Simulation summary

formula  symmetry  case  theory  ΔHf [eV per atom]  expt.
HfNb3C4  Pm-3m  -  r2SCAN  -0.75  -
CsNa5As2  Immm  -  r2SCAN+rVV10  -0.50  -
HfP  P-6m2  -  r2SCAN+rVV10  -1.26  -
Sc5Pb3  P63/mcm  no spin  r2SCAN  -0.60  Sc5Pb3 (P63/mcm): formation enthalpy -0.6353 eV/atom (high-temperature direct synthesis calorimetry)